Calculated properties

monoclinic SnCuYS3 in P2_1/m by HSEsol -> calculated smallest direct gap 2.244 eV
Au$_2$ZnGeTe$_4$ in I-4 by HISS -> calculated smallest direct gap 0.447 eV, hole eff. mass (directional harmonic avg.) 0.093 m0
AsSI in C2/m, constrained to the SbSI lattice by rVV10 -> calculated smallest direct gap 0.982 eV
RbCsS (rubidium cesium sulfide) in F-43m by r²SCAN -> calculated smallest direct gap 2.799 eV
Al$_3$PAs$_2$ in P3m1 by HSE -> calculated smallest direct gap 2.514 eV, hole eff. mass (directional harmonic avg.) 0.362 m0
SbP$_3$O$_4$F$_4$ in P1, constrained to the AsP$_3$O$_4$F$_4$ lattice by HSE06+D3(BJ) (remark: doubtful: it relaxed to a cell whose proportions differ from the given one's by over 8%) -> calculated smallest direct gap 4.801 eV
Mg3CdO4 in C2/m by r²SCAN -> calculated smallest direct gap 3.504 eV
alpha-SrSiO$_3$, +2.4% (001) biaxial strain by GW (G0W0@PBEsol) -> calculated smallest direct gap 7.019 eV
CdHg$_2$S$_2$Se in Cmc2$_1$ by HSE -> calculated smallest direct gap 0.846 eV
ordered Sn$_{0.8}$Ge$_{0.2}$Te in I4, +1.12% [100]/[001] shear strain by HSE -> calculated smallest direct gap 0.423 eV, energy relative to the unstrained structure -1.445 meV atom⁻¹, τ -0.229 GPa
ScGaAlN$_3$ (scandium gallium aluminum nitride) in I4mm, at 5 GPa by MN12-L -> calculated smallest direct gap 1.573 eV
ZnWO$_4$ (zinc tungsten oxide) in P2/c, [010] axis strained uniaxially by +1% by HSE -> calculated smallest direct gap 4.549 eV, energy relative to the unstrained structure 0.414 meV atom⁻¹, uniaxial tensile stress (negative in compression) 1.204 GPa
ordered In$_{0.5}$Ga$_{0.5}$P$_{0.25}$As$_{0.75}$ in Pmm2 by r2SCAN+SOC -> calculated smallest direct gap 0.442 eV
Hf$_2$SnS$_2$Se$_4$ in P3m1, +1.5% (0001) biaxial strain by HSE06+D3(BJ) -> calculated smallest direct gap 2.093 eV, energy relative to the unstrained structure 4.915 meV atom⁻¹, average of the two in-plane principal stresses (tension taken as positive) 2.308 GPa
ordered Ga$_{0.5}$Al$_{0.5}$BN$_2$ in Amm2, -1.5% (001) biaxial strain by HSE -> calculated smallest direct gap 4.634 eV, energy relative to the unstrained structure 6.333 meV atom⁻¹, average of the two in-plane principal stresses (tension taken as positive) -8.181 GPa
SnGe3Se3Te in Pm, -0.8% biaxial strain in the (001) plane by HSE -> calculated smallest direct gap 1.079 eV
Li$_2$PtH$_4$ (lithium platinum hydride) in I4/mmm by GGA-PBEsol -> calculated smallest direct gap 2.231 eV
CuAu-ordered Ga$_{0.5}$Al$_{0.5}$N in P-4m2, +3.38% [100]/[001] shear strain by DD-r2SCANH -> calculated smallest direct gap 4.700 eV
ordered Ge$_{0.625}$Si$_{0.375}$ in Cm, +1% (010) biaxial strain by B3LYP+SOC -> calculated smallest direct gap 1.338 eV, energy relative to the unstrained structure 2.444 meV atom⁻¹, average of the two in-plane principal stresses (tension taken as positive) 1.704 GPa
GaSnSe$_3$ (gallium tin selenide) in P-31m, (0001) plane strained biaxially by +1.5%, remaining dimensions unchanged by HISS -> calculated smallest direct gap 1.226 eV
BeZnS$_2$ (beryllium zinc sulfide) in P-4m2, ε = +3% along [001], all other strain components zero by GGA-PBEsol -> calculated smallest direct gap 3.138 eV
Mg2AgGaTe4 in I-42m, +4.5% uniaxial strain along [001] by LDA -> calculated smallest direct gap 1.129 eV
intermetallic LiZrRhSn in F-43m, -1.5% (001) biaxial strain by HSE -> calculated smallest direct gap 2.359 eV
ottemannite Sn$_2$S$_3$, (001) plane strained biaxially by -1.5%, remaining dimensions unchanged by HSE -> calculated smallest direct gap 1.312 eV
ordered Mg$_{0.5}$Zn$_{0.5}$Sc$_2$O$_4$ in R3m by SCAN+rVV10 -> calculated smallest direct gap 4.437 eV
CaMgSi (calcium magnesium silicide) in P4/nmm by SCAN -> calculated smallest direct gap 0.241 eV; vs expt.: CaMgSi (Pnma): band gap = 0.26 eV (photoemission)
Ca$_2$MgCrO$_6$ (calcium magnesium chromium oxide) in I4/m by HSE -> calculated smallest direct gap 1.724 eV
In4Al3P6Sb in Cm by HISS+SOC -> calculated smallest direct gap 2.144 eV
ZnGaAlS2O2 in C2, +2% biaxial strain in the (001) plane by HSE -> calculated smallest direct gap 2.783 eV, energy relative to the unstrained structure 6.711 meV atom⁻¹, average of the two in-plane principal stresses (tension taken as positive) 3.122 GPa
TiGe3C4 in R3m, on the lattice of TiSi3C4 by vdW-DF-cx -> calculated smallest direct gap 1.704 eV
Ag$_2$HgSiS$_3$Se in Cm by evGW0@PBEsol -> calculated smallest direct gap 1.296 eV
KCdSb in P63/mmc by HSE -> calculated smallest direct gap 0.719 eV